Computed values

compound; space group; theory; result; measured
triclinic SnGeSi2O8; P1; PBEsol; "shear modulus (Hill average) 21.01 GPa; Young's modulus (Hill average) 39.57 GPa; highest zone-centre vibration of the computed cell 1135 cm⁻¹; Poisson's ratio (Hill average) -0.058; longitudinal speed of sound in a polycrystal 3.441 km/s; transverse speed of sound in a polycrystal 2.499 km/s"; -
zinc-blende GaSb; -; PET-MAD-S 1.6 (machine-learned potential); "shear modulus (Hill average) 28.73 GPa; Young's modulus (Hill average) 72.00 GPa; elastic constant C11 74.48 GPa; elastic constant C12 35.66 GPa; elastic constant C44 37.37 GPa; Poisson's ratio (Hill average) 0.253"; shear modulus = 34.2 GPa (isotropic average of measured elastic constants), Young's modulus = 88 GPa (zincblende, isotropic polycrystal average), C11 = 88.5 GPa (single crystal, 298 K, adiabatic), C12 = 40.33 GPa (single crystal, 293 K, ultrasonic), C44 = 44.4 GPa, Poisson's ratio = 0.31 (zincblende)
cubic ordered Si0.375Ge0.625; P-43m; Tersoff (force field); "shear modulus (Hill average) 57.20 GPa; Young's modulus (Hill average) 139.7 GPa; energy of mixing from Ge and Si in the Fd-3m structure 7.829 meV/atom; Poisson's ratio (Hill average) 0.221; Vickers hardness (empirical estimate) 8.637 GPa; longitudinal speed of sound in a polycrystal 6.097 km/s"; -
trigonal PtCo4Ru2Ge2Si2; P3m1; MACE-MPA-0 (machine-learned potential); "shear modulus (Hill average) 47.06 GPa; Young's modulus (Hill average) 130.5 GPa; elastic constant C11 285.9 GPa; elastic constant C12 189.8 GPa; elastic constant C13 134.9 GPa; elastic constant C33 251.8 GPa"; -
WSi3C4; P3m1; PET-MAD-S 1.6 (machine-learned potential); "shear modulus (Hill average) 134.8 GPa; Young's modulus (Hill average) 336.7 GPa; elastic constant C11 427.0 GPa; elastic constant C12 130.5 GPa; elastic constant C13 100.8 GPa; elastic constant C33 493.9 GPa"; -
monoclinic Al10InMg; C2/m; MACE-MPA-0 (machine-learned potential); "shear modulus (Hill average) 22.45 GPa; Young's modulus (Hill average) 61.00 GPa; highest zone-centre vibration of the computed cell 282.4 cm⁻¹; energy of mixing from InAl5 and MgAl5 in the P2/m structure -8.995 meV/atom"; -
FeCo2Ni2Pd3; Pm; EAM (force field); "shear modulus (Hill average) 52.20 GPa; Young's modulus (Hill average) 141.7 GPa; highest zone-centre vibration of the computed cell 269.1 cm⁻¹; energy of mixing from FeCo2Ni5 and FeCo2Pd5 in the Pm structure 26.42 meV/atom"; -
rhombohedral Nb2BiTaLi4O12; R3; PBEsol; "shear modulus (Hill average) 77.73 GPa; Young's modulus (Hill average) 191.3 GPa; elastic constant C11 208.9 GPa; elastic constant C12 55.60 GPa; elastic constant C13 74.95 GPa; elastic constant C33 241.2 GPa"; -